SbSe<sub>2</sub> (C2/m), under biaxial strain of +2% in the (001) plane, other dimensions fixed / HSE06+D3 (remark: doubtful: the result may have an error that comes from the set-up or the analysis) / distance from Se to its farthest first-shell neighbor: 2.898 Å
BeGa<sub>2</sub>Te<sub>4</sub> (I-4), under biaxial strain of +2% in the (001) plane / HLE17 / CBM effective mass: 0.32 m₀
CuAuBi<sub>2</sub>Te<sub>6</sub> (Cm), uniaxially strained by +2.4% along [001] / HSE06 / length of lattice vector a: 19.71 Å / b-axis lattice constant: 4.494 Å / c-axis lattice parameter: 7.621 Å / theoretical density: 7.105 g/cc / mean NN distance: 2.753 Å / distance from copper to the closest atom in its first coordination shell: 2.611 Å
Mo<sub>2</sub>Cu<sub>3</sub>Ni<sub>3</sub> (P-6m2), +2.4% shear, axes [0001] and [11-20] / EAM (force field) (remark: doubtful: the cells may differ in a second way, such as a distortion that only some of them made, so their differences needn't come from the stated change) / ΔE vs. the undeformed cell: -5.735 meV per atom / shear stress σ<sub>s</sub>: -0.486 GPa
C6H14Te5 (C2), at 3 GPa / HSE06+D3 (remark: doubtful) / CBM effective mass: 1.02 m₀
ReWTe<sub>4</sub> (P-3m1) / r2SCAN+rVV10 (remark: doubtful) / V/N: 26.0 Å3/atom
cinnabar-type mercury monoxide, +2% axial strain along [11-20] at fixed cross-section / LDA (remark: doubtful) / orientationally averaged effective hole mass (harmonic average): 1.975 m₀
rambergite (manganous sulfide), 1.5 GPa / BLYP (remark: not the ground state) / electronic DOS in a window of about ±0.2 eV centered on the Fermi energy: 0.250 states/eV per atom / average Fermi velocity: 1.227 10⁵ m/s / spin polarization ratio near the Fermi energy: -69.75 % / highest spin magnetic moment among all atomic sites: 4.227 μ_B [measured: MnS (wurtzite, P63mc) at ambient pressure: ordered moment 5 μB (for Mn)]
InAlWS6 (P-31c) / mBEEF / V/N: 20.2 Å3/atom
B2AsSb (R3m) / PBEsol / bulk modulus B<sub>0</sub>: 119 GPa
orthorhombic barium indium oxide, under biaxial strain of +1% in the (001) plane / B1WC / computed lowest direct band-gap energy E<sub>dir</sub>: 2.018 eV [measured: Ba2In2O5 (Ima2): optical gap 2.94 eV (at an unstated temperature, by diffuse reflectance spectroscopy, on a polycrystal)]
Mg<sub>2</sub>Fe<sub>3</sub>Ge (R-3m) / PBEsol / electronic DOS in a window of about ±0.2 eV centered on the Fermi energy: 0.897 states/eV per atom / spin polarization ratio near the Fermi energy: -50.23 % / highest spin magnetic moment among all atomic sites: 1.946 μ_B / magneto-crystalline anisotropy energy per atom (positive values indicate an easy axis): -0.143 meV per atom / magnetocrystalline anisotropy constant K (K > 0 for an easy axis): -1.656 MJ/m³ / m<sub>L</sub> (most magnetic element): 0.056 μ_B